First-principles data

## RuIr₂ in Immm, #71, neutral iridium vacancy (VIr), Ir-rich
DFT-r2SCAN results
defect formation energy: 2.3 eV

## NaMg3Ga8 in P3m1, (0001) surface
RPBE results
remark: relaxed again to a volume 10% larger than its try's
adsorption energy of H by RPBE: 0.18 eV

## Hf4SiC2 in Cmcm
r2SCAN+rVV10 results
calculated band gap: 0.0 eV

## Zr₃Co in Cmcm, #63, (001) slab
DFT-r2SCAN results
work function: 3.0 eV

## TiIr₇N₁₆ in P1, #1
DFT-r2SCAN results
density: 12.16 g/cm³
energy above competing phases: 358 meV/atom
cohesive energy: 5.27 eV/atom
states at Fermi level: 0.17 per eV per atom

## Pt₇Sn₈MoS₈ in P1, #1
DFT-r2SCAN results
bulk modulus: 117 GPa

## CaB₄ in P4/mbm, #127, (001) slab
r2SCAN+rVV10 results
work function: 3.0 eV

## K₃Nb(O₂)₄ in I-42m, #121
r2SCAN+rVV10 results
share of the equilibrium shape on {001}: 7.8 %

## W2N3 in Cm
DFT-r2SCAN results
bulk modulus: 287 GPa

## BaMn₂O₄ in Pbcm, #57, (100) slab
r2SCAN+rVV10 results
ionization energy: 2.3 eV

## Na₂UGeO₆ in P2₁/m, #11
DFT-HSE06 results
calculated least direct gap: 4.08 eV
calculated band gap with spin-orbit coupling: 3.79 eV

## hexagonal ZrO in P-62m, #189
DFT-r2SCAN results
density: 6.92 g/cm³
energy above competing phases: -42 meV/atom
cohesive energy: 7.17 eV/atom
states at Fermi level: 0.02 per eV per atom

## red bronze KMo₃O₉ in C2/m, #12
DFT-r2SCAN results
energy of formation: -2.2 eV/atom

## LaRuIn₂ in Cmcm, #63
DFT-r2SCAN results
net moment: 0.0 μB/atom

## Y₆Ni₂Hg in Immm, #71, (100) slab
DFT-r2SCAN results
adsorption energy of whole H2 in r2SCAN: -0.18 eV

## ScTiO in P4/nmm, #129, (110) slab
DFT-r2SCAN results
remark: on (110), with the saddle 0.42 eV below the gas
barrier to splitting gaseous NH3 in r2SCAN: 0.00 eV

## CaY in R-3m, #166
DFT-r2SCAN results
remark: the magnetic order is undecided
net moment: 0.3 μB/atom

## Ba₂TaO₅ in Pnma, #62
DFT-r2SCAN results
shear modulus: 42 GPa
Young's modulus: 108 GPa

## Fe₈Ga in R-3, #148, (10-11) slab, slab: large
learned potential, on a structure that it relaxed and DFT didn't results
adsorption energy of O by a learned potential, on a structure that it relaxed and DFT didn't: -1.01 eV

## CdAsP in P4₁2₁2, #92
r2SCAN+rVV10 results
energy of formation: -0.1 eV/atom

## ErAgTe₂ in P3m1, #156
DFT-HSE06 results
density: 6.97 g/cm³
energy above competing phases: 13 meV/atom
measured: density 7.8 g/cm³ (trigonal, CuScS2 type, single crystal, X-ray)

## CdIn₂F₄ in I4/mmm, #139
DD-RSH-CAM with spin-orbit coupling results
calculated excess of the least direct gap over the band gap by DD-RSH-CAM: 0.35 eV

## HfTi₄N₄ in C2/m, #12
r2SCAN+rVV10 results
shear modulus: 133 GPa
Young's modulus: 336 GPa

## Ta₅Mo₄Fe in P4/mmm, #123, pH: 1
a Pourbaix diagram (r2SCAN, with tabulated energies of ions and oxides) results
driving force to decompose in water at pH 1 and 0.3 V: 3.38 eV per atom
share of its atoms other than O and H that dissolve or leave as gas at pH 1 and 0.3 V: 10 %
volume of the solids with oxygen that it turns into at pH 1 and 0.3 V, over its own: 2.4

## HfMo₂O₈ in P-31c, #163
r2SCAN+rVV10 results
shear modulus: 19 GPa
Young's modulus: 49 GPa

## ordered Ni₂CuGe₀.₅Si₀.₅ in P4/mmm, #123
DFT-r2SCAN results
density: 8.67 g/cm³
energy above competing phases: 73 meV/atom
cohesive energy: 4.60 eV/atom
states at Fermi level: 0.47 per eV per atom

## Al2BiP in I-42d, Sn on P's site
r2SCAN+rVV10, against HSE06's band edges results
defect's donor level, below the conduction-band bottom: 1.14 eV
defect's acceptor level, above the valence-band top: 0.66 eV
defect's deepest level, from the nearer band edge: 0.66 eV

## ferroelectric orthorhombic ZrO₂
evGW0 from r2SCAN results
least direct gap by evGW0: 6.20 eV
measured: ZrO2 (monoclinic, P21/c): smallest direct gap 5.3 eV (electron energy loss spectroscopy)

## Ba2WO5 in Pnma, (001) surface
r2SCAN+rVV10 results
ionization energy: 4.0 eV

## Ti₅Si₂Sb in I4/mcm, #140, carbon interstitial (Cᵢ)
DFT-r2SCAN results
binding energy of one added C atom: 0.37 eV
volume that one added C atom takes up: 5.4 Å³
change of the cell's net moment with one C atom added: 0.00 μB

## Al₂WO₆ in P-31m, #162, neutral aluminum vacancy (VAl), Al-rich
r2SCAN+U results
defect formation energy: 11.5 eV

## TiRh₁₈Zn₁₀B₈ in P4/mbm, #127, hydrogen interstitial (Hᵢ)
DFT-r2SCAN results
binding energy of one added H atom: -0.25 eV
volume that one added H atom takes up: 4.1 Å³
change of the cell's net moment with one H atom added: 0.00 μB